DFT results

half-Heusler TiNiSb was studied in MS2, where its electronic density of states near the Fermi level (within about 0.2 eV) equals 0.829 states/eV per atom and its average band velocity magnitude at EF equals 3.059 10⁵ m/s.
rhombohedral ScY₂GaN₄ (R3̄m, No. 166) was studied in DFT-PBEsol, where its average lattice thermal conductivity at room temperature equals 4.361 W m-1 K-1, its phonon thermal conductivity perpendicular to the c-axis at room temperature equals 5.102 W m-1 K-1, its lattice contribution to the c-axis thermal conductivity at room temperature equals 2.877 W m-1 K-1, its direction-averaged lattice contribution to the thermal conductivity at room temperature with every element isotopically pure equals 4.365 W m-1 K-1 and its lowest q = 0 optical phonon frequency ν_opt (minus sign if imaginary) equals 79.07 cm⁻¹.
tetragonal ZnInGaSe₄ (I4̄, No. 82) was studied in DFT-PBEsol, where its conduction-band effective mass equals 0.11 m0.
tetragonal WTiC (I4̄m2, No. 119) (on the lattice of WMoC) was studied in DFT-PBEsol, where its ab-plane electron-phonon resistivity at room temperature equals 43.29 μΩ cm, its c-axis resistivity due to electron-phonon scattering at room temperature equals 105.3 μΩ cm, its EPC constant λ equals 0.455 and its electronic mean free path at room temperature equals 3.898 nm.
trigonal ScInAlN₃ (P3m1, No. 156) (+2% uniaxial strain along [0001]) was studied in DFT (r2SCAN), where its computed min. direct gap equals 2.584 eV.
Within DFT-PBEsol, trigonal CaMg₂Sb₂ (P3̄m1, No. 164) (at 1 GPa) (remark: without LO-TO splitting) is found to have a highest Γ-point phonon frequency of 249 cm⁻¹.
Within MACE-MPA-0 (machine-learned potential), tetragonal TiTaGe₂ (P4/mmm, No. 123) is found to have a lowest q = 0 optical phonon frequency ν_opt (minus sign if imaginary) of 48.95 cm⁻¹.
rock-salt yttrium monosulphide (+1% uniaxial strain along [110]) was studied in DFT-PBE, where its average volume per atom equals 21.2 A^3/atom. As measured, unstrained YS (Fm-3m) has a volume of 20.65 Å³/atom (diffraction).
rhombohedral ordered In₀.₅Al₀.₅N (R3̄m, No. 166) (+1.12% shear strain between [1-100] and [0001]) was studied in DFT-PBEsol, where its computed bandgap energy equals 1.88 eV. When In0.5Al0.5N (alloy, wurtzite, P63mc) is measured, the optical gap is 2.56 eV (film, sputtered on sapphire, degenerate n-type 10^20-10^21 cm-3, Burstein-Moss shifted).
Within DFT-PBEsol, antifluorite Rb2Se (Fm-3m) (+2.4% biaxial strain in the (001) plane) is found to have a Voigt–Reuss–Hill shear modulus of 6.88 GPa, a Hill-averaged Young's modulus of 17.63 GPa, a ΔE vs. the undeformed cell of 4.274 meV atom⁻¹, an average in-plane stress (tensile positive) of 0.680 GPa and a Poisson's ratio νH in the Hill approximation of 0.280.
Within MACE-MPA-0 (machine-learned potential), tetragonal MgCuO₂ (P4̄m2, No. 115) is found to have a C44 of 38.22 GPa, a Poisson's ratio νH in the Hill approximation of 0.366, a polycrystalline P-wave velocity of 6.039 km/s, an isotropic aggregate VS of 2.772 km/s and a Debye temperature from elastic constants of 420.4 K.
rhombohedral ScYN₂ (R3m, No. 160) was studied in DFT-PBE, where its formation energy equals -1.50 eV per atom.
zinc-blende gallium monophosphide was studied in LDA+SOC, where its conduction-band effective mass equals 0.30 m0. In experiments on it, the electron mass is 0.25 m_e (n-type, cyclotron mass, B along [100], pulsed-field cyclotron resonance).
zinc-blende cadmium monosulfide (+2.25% biaxial strain in the (110) plane) was studied in HSE06@PBE, where its computed bandgap energy equals 1.85 eV. Measurements on unstrained CdS (zincblende, F-43m) find a band gap of 2.4 eV (300 K, direct).
cristobalite-type BPO4 (I-4) (+3% biaxial strain in the (100) plane) was studied in DFT-PBEsol (remark: without LO-TO splitting), where its highest Γ-point phonon frequency equals 1102 cm⁻¹.
NbC (P-6m2) (on the lattice of NbN) was studied in optB88-vdW (remark: without LO-TO splitting), where its highest Γ-point phonon frequency equals 542 cm⁻¹. Measurements on unstrained NbC (Fm-3m) find a zone-centre TO phonon of 17 THz, or 567 cm⁻¹ (zone-centre optical mode, TO and LO not distinguished).